DFT results

[HSE] TaCrGaC (tantalum chromium gallium carbide) (No. 187): density of states within about 0.4 eV of the Fermi energy = 0.288 states/eV per atom, spin polarisation near the Fermi level = 39.76 %, largest local magnetic moment (spin contribution) = 2.377 Bohr magnetons
[PBEsol+SOC] ScGaAl, (001) film, about 8 Å thick (on the ordered crystal's own axes), with In for the outermost Ga: density of states within about 0.2 eV of the Fermi energy = 0.636 states/eV per atom
[HSE] HfPd9Sn2 (P4/mmm), Zn substituting for Sn, 1 in 4 (remark: doubtful: it includes the strain energy of another functional's geometry): substitutional energy = 0.65 eV
[OFR2] Zn2GeSiN4 (Pm), neutral N-on-Zn antisite (4-fold site), 32-atom cell, from the pure elements (remark: doubtful: it includes the strain energy of another functional's geometry): E_form = 4.76 eV
[r²SCAN] MgCdI4 (magnesium cadmium iodide) (No. 10), two-dimensional crystal, 1-layer (remark: doubtful: it includes the strain energy of another functional's geometry): formation enthalpy = -1.11 eV atom⁻¹
[BLYP] Ti3MoRu2 intermetallic (No. 123) (remark: doubtful: it includes the strain energy of another functional's geometry): formation enthalpy = -0.55 eV atom⁻¹
[MS-B86bl] B2 ruthenium aluminide, Li at the Al position, on 1 of 16 sublattice sites (remark: doubtful: it includes the strain energy of another functional's geometry): substitutional energy = 2.80 eV
[DFT-LDA] La4Sn2O (lanthanum tin oxide) (No. 139), (100) slab, 9.6 Å thick film: work function φ = 2.82 eV
[DD-RSH-CAM] Ba3Y4O9 (barium yttrium oxide) (No. 146), K at the Y position (site 2 of 4), on 1 of 8 sublattice sites (remark: doubtful): theoretical largest energy gap near the Fermi level = 2.265 eV [expt.: undoped Ba3Y4O9 (R3): band gap = 5.59 eV (powder, diffuse reflectance)]
[GGA-PBEsol] Zr7C2N5 (C2/m), neutral N-on-C antisite, 42-atom cell: density of states within about 0.4 eV of the Fermi energy = 0.289 states/eV per atom
[HSE] CsInBiH (cesium indium bismuth hydride) (No. 156), (11-20) slab, 4.8 Å thick film: γ_surf = 0.28 J/m^2
[PET-OMat-S (machine-learned potential)] CaMg5Zn2 intermetallic (No. 71) (remark: doubtful: it relaxed to a cell whose proportions differ from the given one's by over 8%): Debye temperature ΘD from the average sound velocity = 300.3 K